vdW-DF-cx run on orthorhombic CaCo₂CO (Fmmm) finished: computed band gap = 0.00 eV
DFT-PBEsol run on cubic double perovskite Sr₂CrReO₆, +1.2% biaxial strain in the (110) plane (remark: doubtful) finished: computed band gap = 0.00 eV [experiment: Sr2CrReO6 (Fm-3m): band gap 0.21 eV (film, optical absorption and electrical transport)]
revTPSS run on tetragonal Ge₂SnTiO₆ (P4/mmm) finished: computed band gap = 1.56 eV
DFT-PBE run on PtAuIn2Ge2 (R-3m), on the lattice of PtAuHg2Ge2 finished: computed band gap = 0.00 eV
r2SCAN+rVV10 run on orthorhombic ScBa₂TaO₆ (Pmm2) finished: computed band gap = 1.73 eV [experiment: ScBa2TaO6 (Fm-3m): band gap 4.66 eV (powder, diffuse reflectance)]
DFT-PBE run on IrNi5Cu2Al8 (Cmmm) finished: computed band gap = 0.00 eV
DFT-PBEsol run on tetragonal Nb₅Si₃ (I4/mcm), +3% biaxial strain in the (001) plane finished: computed band gap = 0.00 eV [experiment: unstrained Nb5Si3 (I4/mcm): band gap 0 eV (metallic, no gap)]
GLLB-SC run on trigonal PbCdS₂ (P3m1) finished: computed band gap = 2.58 eV
GFN1-xTB (tight binding) run on AlB5N3P3 (C2) finished: computed band gap = 1.73 eV
DFT-PBE run on rhombohedral ordered Sn₀.₂₅Si₀.₂₅Ge₀.₅ (R3m), +1.6% biaxial strain in the (0001) plane finished: computed band gap = 0.00 eV
GW (G₀W₀@PBE) run on monoclinic Y₂GeSiO₇ (Cm), +3% uniaxial strain along [001] finished: computed band gap = 6.67 eV
HSEsol run on Bi5SbTe9, sheet, +1% biaxial strain in its plane finished: computed band gap = 1.13 eV
DFT-PBEsol run on monoclinic PdNi₃Sn₂Si₂ (Pm), -0.5% biaxial strain in the (001) plane finished: computed band gap = 0.00 eV
DFT-PBEsol run on GeTiO3 (P4mm) finished: computed band gap = 1.54 eV
PBE0@PBE run on YAlTaNbO8 (P2) finished: computed band gap = 6.01 eV
r2SCAN0 run on trigonal TiO₂ (P3₂21) finished: computed band gap = 6.11 eV [experiment: TiO2 (I41/amd): band gap 3.4 eV]
PBE+D3(BJ) run on trigonal LiMo₃Se₆ (P3̄m1) finished: computed band gap = 0.00 eV
DFT (LDA) run on hexagonal LuZn₃PAs₂ (P6̄m2), -0.5% uniaxial strain along [0001] finished: computed band gap = 0.62 eV
DFT-HSE06 run on cubic TiGe (F4̄3m) finished: computed band gap = 0.70 eV
GW (G₀W₀@PBE) run on trigonal ordered Ga₀.₅In₀.₅N (P3m1) finished: computed band gap = 0.95 eV [experiment: Ga0.5In0.5N (alloy, wurtzite, P63mc): band gap 1.75 eV (film, 295 K, optical absorption)]
PBE+D3(BJ) run on In8Se5S3 (Pm) finished: computed band gap = 0.52 eV
PW91 run on trigonal ordered TiPtS₀.₅Se₃.₅ (P3m1), +3.6% shear strain between [1-100] and [11-20] finished: computed band gap = 0.00 eV
PBE0 run on Pb2SSe (R-3m), at 4.5 GPa (remark: doubtful: the step to a band edge, which was taken from another method's bands, may not hold here) finished: computed band gap = 0.98 eV [experiment: PbS0.5Se0.5 (alloy, Fm-3m) at ambient pressure: band gap 0.33 eV (300 K)]
DFT-PBEsol run on hexagonal WNb₂CN₂ (P6̄m2) finished: computed band gap = 0.00 eV
DFT (LDA) run on Sc₂SbAsSe₃Te₃, two-dimensional structure finished: computed band gap = 0.93 eV
DFT (LDA) run on cubic K2SiF6 (Fm-3m), +3% biaxial strain in the (001) plane, other dimensions held finished: computed band gap = 7.69 eV [experiment: unstrained K2SiF6 (Fm-3m): optical gap 9.6 eV (powder, 7.3 K, exciton peak in synchrotron VUV luminescence excitation spectrum)]
PBEsol0 run on trigonal ordered Ge₀.₆₂₅Si₀.₃₇₅ (P3m1), -2.4% uniaxial strain along [11-20], other dimensions held finished: computed band gap = 1.20 eV
DFT-PBE run on monoclinic Ti₃VB₄ (Pm) finished: computed band gap = 0.00 eV
DFT-PBEsol run on monoclinic ordered NbAs₀.₅P₀.₅ (Cc), +1.6% biaxial strain in the (001) plane, other dimensions held finished: computed band gap = 0.00 eV
GW (G₀W₀@PBE) run on monoclinic LaYSc₂O₆ (Cm) finished: computed band gap = 4.87 eV
DFT-PBEsol run on Zn5Sn (R32), at 15 GPa finished: computed band gap = 0.00 eV
rSCAN run on monoclinic ordered Sn₀.₁₂₅Ge₀.₁₂₅Si₀.₇₅ (Pm), +1.5% uniaxial strain along [010], other dimensions held finished: computed band gap = 0.47 eV